## Na2PtTe2 [Cmc2_1, orthorhombic]
r2SCAN results
electron effective mass: 0.49 electron masses

## Sr2Au3ZnGa4 [P-4m2], neutral Sr vacancy, 40-atom cell
TM results
density of states within about 0.4 eV of the Fermi level: 0.471 states/eV per atom

## TaMn2S6 [C2/m, monoclinic], neutral Va_S defect (next to 3 Mn), 27-site supercell
PBEsol+DMFT results
largest lasting moment of a d shell in the paramagnet: 3.414 μB
largest instantaneous moment of a d shell: 3.605 μB

## CdZn2STe2 [Imm2, orthorhombic]
PET-OMAD-S (machine-learned potential) results
volume: 26.8 Å³ per atom

## Pb4Cd3S7 [Cm, monoclinic], neutral Cd_Pb defect (site 3 of 4), relative to the pure elements, supercell of 42 atoms
PBEsol results
formation energy: 0.06 eV

## Cr3Ru [P4/mmm], (110) surface, 6.0 Å film
r2SCAN results
remark: doubtful
mean distance to the nearest neighbour: 2.550 Å
distance between the film's outermost nuclei: 4.369 Å
shortest distance between two atoms: 2.521 Å

## HfZr2Ni4Ge2Si2 [Immm, orthorhombic]
AM05 results
remark: doubtful: it includes the strain energy of another functional's geometry
energy of mixing from Zr3Ni4Ge2Si2 and Hf3Ni4Ge2Si2 in the Immm structure: 13.89 meV/atom

## B-niobium pentoxide
r2SCAN results
mean distance from Nb to its 6 nearest neighbours: 2.012 Å

## KSnSb [P63mc]
r2SCAN+rVV10 results
calculated widest gap near the Fermi level: 0.485 eV
calculated gap between filled and empty levels: 0.485 eV
experimental value: band gap = 0.54 eV (powder, diffuse reflectance)

## K2Pd3Te4 [Fmmm, orthorhombic], (1 1 0) slab, 11.4 Å slab
PBEsol results
calculated band gap: 0.00 eV

## InSn3Bi [P2_1/m, monoclinic]
PBEsol results
volume: 27.2 Å³ per atom

## Rh4MnNiSe12 [P-1]
MACE-MPA-0 (machine-learned potential) results
formation energy: -0.39 eV per atom

## In2GaAl3P6 [Pm, monoclinic], neutral Va_P defect (next to 3 Al and 1 Ga), relative to the pure elements, supercell of 24 atoms
HSE06 results
remark: doubtful: it includes the strain energy of another functional's geometry
formation energy: 4.36 eV

## AlB2-type vanadium diboride, Ni_V defect, 1 out of 8
LAK results
density of states within about 0.4 eV of the Fermi level: 0.367 states/eV per atom

## SrPtZn [P-6m2, hexagonal], In_Zn defect, 1 out of 8
optB88-vdW results
remark: doubtful: it includes the strain energy of another functional's geometry
substitution energy: 0.31 eV

## CuSO3 [C2/m]
rVV10 results
lattice constant a: 6.780 Å
lattice constant b: 6.970 Å
lattice constant c: 6.728 Å

## MgPtIn [F-43m], (110) surface, 8.9 Å film
PBEsol results
surface energy: 1.00 J/m²

## La2Ru2Al [Immm]
r2SCAN results
lattice constant a: 4.010 Å
lattice constant b: 6.137 Å
lattice constant c: 8.909 Å

## CuHg2GaTe4 [I-42m], Pb substituting for Cu, 1 in 4
PET-OMat-S (machine-learned potential) results
substitution energy: 0.46 eV

## alpha-MgCl2 [R-3m]
PET-OMat-S+D3(BJ) (machine-learned potential) results
volume: 22.0 Å³ per atom
experimental value: volume = 21.88 Å³/atom (diffraction)

## GaAl3N3As [P3m1, trigonal], (11-20) slab, 4.9 Å slab
PBEsol results
ionization energy: 4.80 eV

## Sr2Ca2Mg2P2BiSb [Cm, monoclinic]
PBEsol results
electron effective mass: 0.29 electron masses

## Ba4IrO6 [R-3c, rhombohedral], Cs_Ba defect (8-fold site), 1 out of 16
r2SCAN results
remark: doubtful: the cells may differ in a second way, such as a distortion that only some of them made, so their differences needn't come from the stated change
substitution energy: 2.91 eV

## In2MnHf2S6 [C2/m, monoclinic]
r2SCAN results
largest spin moment on one atom: 4.385 μB